Simulation summary

Co3Pt8 (C2/m) | optB88-vdW | net spin moment: 0.73 μB per atom
dicalcium ruthenate (Ca₂RuO₄) (Cmce, #64) | DFT (r2SCAN) | net spin moment: 0.29 μB per atom
Sr₂VO₃ (C2/m, #12) | rMS-RPBEl | net spin moment: 0.00 μB per atom
GdLi2Au3 (P4/mmm) | PBEsol+U | net spin moment: 1.24 μB per atom
Ba₂LuRuO₆ (P4/mmm, #123) | hybrid DFT (HSE06) | net spin moment: 0.29 μB per atom
MgMnRu2 (R-3m) | BEEF-vdW | net spin moment: 0.00 μB per atom
CaCoS₂O₈ (C2/m, #12), uniaxially strained by +1% along [100] | PBEsol+U | net spin moment: 0.25 μB per atom
iron oxychloride (FeOCl), two-dimensional structure | DFT (r2SCAN) (remark: not the ground state) | net spin moment: 1.67 μB per atom
MnNi5Ag6 (Immm) | vdW-DF-cx | net spin moment: 0.45 μB per atom
Ca₂RuCuO₆ (R3, #146) | DFT (PBEsol) (remark: doubtful) | net spin moment: 0.10 μB per atom
Sr3Ru2O7 (I4/mmm), +2% biaxial strain in the (110) plane, other dimensions held | hybrid DFT (HSE06) | net spin moment: 0.34 μB per atom
ZrV₂SeS₅ (Cm, #8) | rev-vdW-DF2 | net spin moment: 0.22 μB per atom
Ti₅Co₄Al (P4/mmm, #123) | rMS-RPBEl | net spin moment: 0.37 μB per atom
SrV2MoO8 (C2/m), -1.5% biaxial strain in the (010) plane | DFT (PBEsol) | net spin moment: 0.13 μB per atom
NbMoF6 (Fm-3m) | hybrid DFT (HSE06) | net spin moment: 0.12 μB per atom
Ni₅Sn (R32, #155), opposite spins on successive (101̄0) layers | hybrid DFT (HSE06) | net spin moment: 0.00 μB per atom
K2OsBr6 (Fm-3m), +1% uniaxial strain along [111] | hybrid DFT (HSE06) | net spin moment: 0.22 μB per atom
Co₃Au₃Sn₂ (Pm, #6), uniaxially strained by +1% along [010] | hybrid DFT (HSE06) | net spin moment: 0.00 μB per atom
URhAl (P6̄2m, #189), uniaxially strained by +1.5% along [0001] | DFT (PBEsol) | net spin moment: 0.61 μB per atom; vs observed: unstrained URhAl (P-62m): saturation moment per atom 0.35 μB (single crystal, 2 K, SQUID magnetometry)
Ba2FeNbO6 (P4/mmm), started as P4/mmm | DFT (LDA) | net spin moment: 0.39 μB per atom
Mn2Rh3Ge (P63/mmc) | hybrid DFT (HSE06) (remark: not the ground state) | net spin moment: 1.51 μB per atom
NiTaF₆ (P4/mmm, #123), P4/mmm ordering, 67% unlike pairs | PBEsol+U | net spin moment: 0.37 μB per atom
LaMnGe (P4/nmm) | DFT (PBEsol) | net spin moment: 0.61 μB per atom
MgV₅O₁₂ (C2, #5), uniaxially strained by -1% along [100] | DFT (PBEsol) | net spin moment: 0.17 μB per atom
Mn2CrSe4 (P-42m), on the lattice of Cu2CrSe4 | rev-vdW-DF2 (remark: doubtful) | net spin moment: 0.46 μB per atom
FeRhPd (P4/nmm) | LDA (VWN) | net spin moment: 0.99 μB per atom
CuZnP2O7 (C2/c) | DFT (r2SCAN) | net spin moment: 0.09 μB per atom
MnFe₃Al₄ (P4/mmm, #123) | r2SCAN+rVV10 (remark: doubtful: the cells may be in different spin or electronic states, so their differences needn't come from the stated change) | net spin moment: 0.58 μB per atom
UCu₂P₂O₁₀ (C2/m, #12) | HLE17 | net spin moment: 0.00 μB per atom
MnSn₂TaO₈ (Cmm2, #35) | DFT (r2SCAN) | net spin moment: 0.33 μB per atom
FeCuGe (Cmcm, #63), fixed FeCuSi cell | GAM | net spin moment: 0.00 μB per atom
SbFeO₃ (R3c, #161) | hybrid DFT (HSE06) (remark: not the ground state) | net spin moment: 1.00 μB per atom